First-principles data

formula & symmetry & case & functional & remark & energy of formation [eV/atom] & experiment \\
\hline
YTaBr7Cl & No. 1 & - & PBE+D3(BJ) & - & -1.5 & - \\
BaRh2AsP & I4mm & - & PET-MAD-S 1.6 (machine-learned potential) & - & -1.0 & - \\
Zr2WMoAl12 & No. 47 & - & AM05 & doubtful: it includes the strain energy of another functional's geometry & -0.3 & - \\
MgCdSe2O8 & No. 12 & - & MACE-MPA-0 (machine-learned potential) & - & -1.3 & - \\
ilmenite-type ZnSnO3 & No. 148 & - & DFT-LDA & doubtful: it includes the strain energy of another functional's geometry & -1.8 & - \\
δ-TiH2 & - & - & r2SCAN meta-GGA & - & -0.5 & formation enthalpy -144.4 kJ/mol (powder, experimental value quoted from a compilation) \\
MoOS & P4/nmm & sheet, 1 layer & DFT-LDA & - & -1.1 & - \\
In2ScSbSe3Te3 & No. 44 & - & DFT (PBEsol) & - & -0.5 & - \\
LiBi4Sb4InTe14 & P2/m & - & MACE-MPA-0+D3(BJ) (machine-learned potential) & - & -0.3 & - \\
CuSn4AuBi4 & No. 5 & - & DFT (PBEsol) & doubtful: it includes the strain energy of another functional's geometry & 0.0 & - \\
C40 TaSi2 & - & - & DFT-LDA & doubtful: it includes the strain energy of another functional's geometry & -0.6 & formation enthalpy -27.9 kcal/mol (298 K) \\
Ti2SnS3Se3 & - & 2D sheet & r2SCAN meta-GGA & - & -1.0 & - \\
Bi4SeS5 & Pm & - & vdW-DF-C09 & - & -0.5 & - \\
Ru3RhCo2Al6 & No. 10 & - & DFT (PBE) & doubtful: it includes the strain energy of another functional's geometry & -0.7 & - \\
SnSi2 & No. 119 & - & DFT (PBEsol) & - & 0.1 & - \\
Ba2CaPbZr4O12 & No. 139 & - & DFT (PBE) & doubtful: it includes the strain energy of another functional's geometry & -3.0 & - \\
Ba4Ru2TaNbO12 & I4/mmm & - & DFT (PBEsol) & - & -2.6 & - \\
TaVTe5Se3 & No. 1 & - & TPSS & doubtful: it includes the strain energy of another functional's geometry & -0.3 & - \\
ferroelectric LiNbO3 & No. 161 & - & DFT (PBE) & doubtful: it includes the strain energy of another functional's geometry & -2.6 & formation enthalpy -1365.2 kJ/mol (hexagonal, 298 K) \\
Sn2SbBr & No. 187 & - & DFT (PBEsol) & - & -0.3 & - \\
Sc2AlIn3N6 & No. 12 & - & PET-MAD-S 1.6 (machine-learned potential) & - & -0.9 & - \\
Ge5Si9 & No. 44 & - & revTPSS & doubtful: it includes the strain energy of another functional's geometry & 0.0 & - \\
In2AlNP2 & No. 156 & - & MACE-MPA-0 (machine-learned potential) & - & -0.2 & - \\
spinel SiGe2N4 & - & - & PBE+D2 & doubtful: it includes the strain energy of another functional's geometry & -0.4 & - \\